Simulation summary

AlB2-type VB<sub>2</sub> (-3% equibiaxial strain in (0001)) was studied in DFT-PBEsol, where its cell volume per atom equals 7 Å^3/atom. As measured, unstrained VB2 (P6/mmm) has a volume of 7.93 Å³/atom (295 K, diffraction).
ordered NiGe<sub>0.125</sub>Si<sub>0.875</sub> in No. 8 was studied in DFT-PBEsol, where its cell volume per atom equals 12 Å^3/atom.
wurtzite InN in P63mc was studied in r2SCAN+D4, where its cell volume per atom equals 15 Å^3/atom. In the lab, it shows a volume of 15.39 Å³/atom (diffraction).
Within DFT-PBEsol, Ge1 Pt1 Ru1 Si1 in No. 4 is found to have a cell volume per atom of 15 Å^3/atom.
LiMnRhO4 in Imma was studied in PBE+U, where its cell volume per atom equals 11 Å^3/atom.
Within PET-OMat-S (machine-learned potential), GeSi4C4Sn in Imm2 (+3% biaxial strain in the (001) plane) is found to have a cell volume per atom of 14 Å^3/atom.
Within MACE-MPA-0 (machine-learned potential), ordered GaTe<sub>0.25</sub>Se<sub>0.25</sub>S<sub>0.5</sub> in No. 8 is found to have a cell volume per atom of 25 Å^3/atom.
Within GFN1-xTB (tight binding), nickel silicide (Ni<sub>2</sub>Si) in No. 225 is found to have a cell volume per atom of 14 Å^3/atom. When Ni2Si (P63/mmc) is measured, the volume is 10.51 Å³/atom (diffraction).
ordered Sc<sub>0.5</sub>Ga<sub>0.25</sub>Al<sub>0.25</sub>N in No. 156 (pressurized to 3 GPa) was studied in DFT-PBE, where its cell volume per atom equals 13 Å^3/atom.
Within PET-OMAD-S (machine-learned potential), indium copper oxide (InCu<sub>3</sub>O<sub>2</sub>) in No. 166 (+0.8% equibiaxial strain in (0001)) is found to have a cell volume per atom of 15 Å^3/atom.
C1 Pb1 Si1 Sn1 in No. 25 (+1% [010] uniaxial strain) was studied in rev-vdW-DF2, where its cell volume per atom equals 23 Å^3/atom.
FeRhPtAl in Pmmm was studied in DFT-PBEsol, where its cell volume per atom equals 14 Å^3/atom.
ordered Ta<sub>0.5</sub>Nb<sub>0.5</sub>VSi<sub>2</sub> in No. 47 was studied in PET-MAD-S 1.6 (machine-learned potential), where its cell volume per atom equals 14 Å^3/atom.
Within GFN1-xTB (tight binding), ordered In<sub>0.25</sub>Ga<sub>0.625</sub>Al<sub>0.125</sub>N in No. 156 (+1.6% equibiaxial strain in (0001)) is found to have a cell volume per atom of 14 Å^3/atom.
InGa4As5 in Imm2 (+1% biaxial strain in the (001) plane) was studied in GFN1-xTB (tight binding), where its cell volume per atom equals 24 Å^3/atom.
Within DFT-PBE, ordered BaZr<sub>0.5</sub>Ti<sub>0.5</sub>O<sub>3</sub> in No. 123 (+2.4% [110] uniaxial strain) is found to have a cell volume per atom of 14 Å^3/atom.
Within WC, fluorite-type NbH<sub>2</sub> in No. 225 is found to have a cell volume per atom of 8 Å^3/atom. As measured, NbH2 (Fm-3m) has a volume of 7.92 Å³/atom (diffraction).
Rh in Fm-3m was studied in DFT-r2SCAN, where its cell volume per atom equals 14 Å^3/atom. In experiments on Rh (Fm-3m), the volume is 13.75 Å³/atom (diffraction).
Within DFT-PBEsol, the Ta-Nb-W-Mo compound Ta<sub>2</sub>NbWMo<sub>2</sub> in No. 35 (-1% equibiaxial strain in (100)) is found to have a cell volume per atom of 16 Å^3/atom.
Ti2SiGe3 in C2 was studied in DFT-PBE, where its cell volume per atom equals 16 Å^3/atom.
Within GFN1-xTB (tight binding), Ag5FBr4 in I4/mmm is found to have a cell volume per atom of 25 Å^3/atom.
Within DFT (LDA), C2 Hf2 N3 Ti3 in No. 139 is found to have a cell volume per atom of 10 Å^3/atom.
the Mn-Fe-Pt-Co compound MnFe<sub>2</sub>PtCo<sub>8</sub> in No. 25 was studied in DFT-PBEsol, where its cell volume per atom equals 11 Å^3/atom.
Within DFT-PBEsol, ordered Hf<sub>0.5</sub>Ti<sub>0.5</sub>O<sub>2</sub> in No. 59 is found to have a cell volume per atom of 10 Å^3/atom.